Computed values

GaAl2N3 (P4/nmm), P substituting for N (next to 5 Al and 1 Ga), 1 in 24 by HSE06 -> calculated widest gap in the density of states around E_F 2.448 eV, calculated gap between the highest occupied and lowest unoccupied levels 2.448 eV; vs measured: GaAl2N3 (alloy, P63mc): band gap 4.87 eV (film, optical transmittance and reflectance)
tetragonal LaVO4 (I41/amd) by WC -> calculated widest gap in the density of states around E_F 3.032 eV, calculated gap between the highest occupied and lowest unoccupied levels 3.032 eV; vs measured: LaVO4 (monoclinic monazite, P21/c): band gap 3.5 eV (powder)
cubic Rb2ReCl6 (#225), Vac_Re (q = 0), 36-atom cell by HSE06 (remark: not the ground state) -> calculated widest gap in the density of states around E_F 0.959 eV, calculated gap between the highest occupied and lowest unoccupied levels 0.000 eV, total magnetic moment per cell 5 μB, max. atomic spin moment m_s 1.557 μB
tetragonal Sc2CdSe4 (#141), Mn_Sc, 1 in 8 by Hartree-Fock (remark: doubtful: the cell isn't fully relaxed) -> calculated widest gap in the density of states around E_F 2.112 eV, calculated gap between the highest occupied and lowest unoccupied levels 0.000 eV
CaTi2O4-type MgAl2O4 by B1WC -> calculated widest gap in the density of states around E_F 6.874 eV, calculated gap between the highest occupied and lowest unoccupied levels 6.874 eV
monoclinic LiPbBr3 (#11), Ga_Pb, 1 in 6 by HSE06 -> calculated widest gap in the density of states around E_F 1.424 eV, calculated gap between the highest occupied and lowest unoccupied levels 1.090 eV, total magnetic moment per cell 1 μB, max. atomic spin moment m_s 0.377 μB
O1-NiO2, Sn_Ni, 1 in 9 by vdW-DF3-opt1 -> calculated widest gap in the density of states around E_F 0.755 eV, calculated gap between the highest occupied and lowest unoccupied levels 0.755 eV
tetragonal CsRbCa2Bi2 (#99), Vac_Ca (q = 0), 24-atom cell by HSE06 -> calculated widest gap in the density of states around E_F 0.501 eV, calculated gap between the highest occupied and lowest unoccupied levels 0.000 eV, total magnetic moment per cell 2 μB, max. atomic spin moment m_s 0.290 μB
scheelite-type BaWO4 (I41/a) by HSE06 -> calculated widest gap in the density of states around E_F 6.340 eV, calculated gap between the highest occupied and lowest unoccupied levels 6.340 eV
rhombohedral ScIn3S6 (#146), Se_S (site 2 of 2), 1 in 18 by HSE06 -> calculated widest gap in the density of states around E_F 2.220 eV, calculated gap between the highest occupied and lowest unoccupied levels 2.220 eV
orthorhombic Na3Ca2TaO6 (#70) by B3LYP -> calculated widest gap in the density of states around E_F 6.272 eV, calculated gap between the highest occupied and lowest unoccupied levels 6.272 eV
tetragonal CsMnF4 (#85), Cd_Mn, 1 in 4 by PBEsol -> calculated widest gap in the density of states around E_F 0.669 eV, calculated gap between the highest occupied and lowest unoccupied levels 0.669 eV
trigonal W4STe7 (#156), I_Te (site 1 of 7), 1 in 28 by HSE06 -> calculated widest gap in the density of states around E_F 0.495 eV, calculated gap between the highest occupied and lowest unoccupied levels 0.000 eV
K2AgAs (Cmcm), Mn substituting for Ag, 25% Mn by GW (G₀W₀@r2SCAN) -> calculated widest gap in the density of states around E_F 0.690 eV, calculated gap between the highest occupied and lowest unoccupied levels 0.415 eV
tetragonal NaGaTe2 (#122), I_Te, 1 in 16 by HSE06 -> calculated widest gap in the density of states around E_F 1.458 eV, calculated gap between the highest occupied and lowest unoccupied levels 0.527 eV, total magnetic moment per cell 1 μB, max. atomic spin moment m_s 0.127 μB
orthorhombic Cd2SSe (#25), Vac_Cd (q = 0) (site 6 of 6), 32-atom cell by AM05 -> calculated widest gap in the density of states around E_F 0.819 eV, calculated gap between the highest occupied and lowest unoccupied levels 0.000 eV
orthorhombic InAl5P6 (#21), P_i (q = 0), 24-atom cell by HSE06 -> calculated widest gap in the density of states around E_F 0.489 eV, calculated gap between the highest occupied and lowest unoccupied levels 0.000 eV
monoclinic SnGe5Se3Te3 (#8) by HSE06 -> calculated widest gap in the density of states around E_F 0.698 eV, calculated gap between the highest occupied and lowest unoccupied levels 0.698 eV
monoclinic GaAl5As4Sb2 (#3), Vac_As (q = 0) (site 1 of 3), 24-atom cell by HSE06 -> calculated widest gap in the density of states around E_F 0.260 eV, calculated gap between the highest occupied and lowest unoccupied levels 0.000 eV
monoclinic Sr2FeNbO6 (#14), Vac_Nb (q = 0), 40-atom cell by HSE06 (remark: not the ground state) -> calculated widest gap in the density of states around E_F 1.394 eV, calculated gap between the highest occupied and lowest unoccupied levels 0.000 eV, total magnetic moment per cell 15 μB, max. atomic spin moment m_s 3.995 μB; vs measured: undoped Sr2FeNbO6 (cubic double perovskite, Fm-3m): band gap 2.06 eV
triclinic CuInBrI3 (#1), Te_I (site 3 of 3), 1 in 15 by PBEsol+D3(BJ) -> calculated widest gap in the density of states around E_F 1.138 eV, calculated gap between the highest occupied and lowest unoccupied levels 0.052 eV
orthorhombic Ga7PAs2Sb4 (#44), P_As (q = 0) (site 1 of 2), 28-atom cell by r2SCAN+rVV10 -> calculated widest gap in the density of states around E_F 0.508 eV, calculated gap between the highest occupied and lowest unoccupied levels 0.508 eV
triclinic NaAuPbSe2 (#2) by optB88-vdW -> calculated widest gap in the density of states around E_F 0.955 eV, calculated gap between the highest occupied and lowest unoccupied levels 0.955 eV
tetragonal Zr2N2O (#139), Vac_N (q = 0), 25-atom cell by HSE06 -> calculated widest gap in the density of states around E_F 1.482 eV, calculated gap between the highest occupied and lowest unoccupied levels 0.000 eV
monoclinic Cu2NiSnO4 (#10), Zn_Cu (site 1 of 2), 1 in 8 by r2SCAN (remark: doubtful: the moment doesn't fit the electron count, so bands are partly filled on this k-mesh) -> calculated widest gap in the density of states around E_F 0.660 eV, calculated gap between the highest occupied and lowest unoccupied levels 0.000 eV
tetragonal Ba3SiO5 (#140), Ag_Si, 1 in 4 by r2SCAN -> calculated widest gap in the density of states around E_F 3.048 eV, calculated gap between the highest occupied and lowest unoccupied levels 0.000 eV
YSc3Al2N6 (P2/m), neutral Al vacancy, 24-atom cell by HISS (remark: doubtful) -> calculated widest gap in the density of states around E_F 0.762 eV
monoclinic SnI2 (#12), S_I (site 2 of 3), 1 in 18 by optPBE-vdW -> calculated widest gap in the density of states around E_F 1.502 eV, calculated gap between the highest occupied and lowest unoccupied levels 0.000 eV; vs measured: SnI2 (C2/m): optical gap 2.57 eV (the direct exciton band, at 13 K, by polarised reflectivity, on a single crystal)
triclinic SnGe7SeTe7 (#1) by HSE06 -> calculated widest gap in the density of states around E_F 0.293 eV, calculated gap between the highest occupied and lowest unoccupied levels 0.293 eV
RbSbTe2 (R-3m), Se substituting for Te, 1 in 14 by HSE06 -> calculated widest gap in the density of states around E_F 1.127 eV, calculated gap between the highest occupied and lowest unoccupied levels 1.127 eV
chalcopyrite ZnSnP2 (#122), Sc_Zn, 1 in 10 by r2SCAN -> calculated widest gap in the density of states around E_F 1.338 eV, calculated gap between the highest occupied and lowest unoccupied levels 0.000 eV; vs measured: ZnSnP2 (chalcopyrite, I-42d): band gap 1.45 eV (300 K, direct, undoped)
cubic Cs2GeBr6 (#225), Br_Ge (q = 0), 36-atom cell by HSE06 -> calculated widest gap in the density of states around E_F 1.027 eV, calculated gap between the highest occupied and lowest unoccupied levels 1.027 eV, total magnetic moment per cell 1 μB, max. atomic spin moment m_s 0.367 μB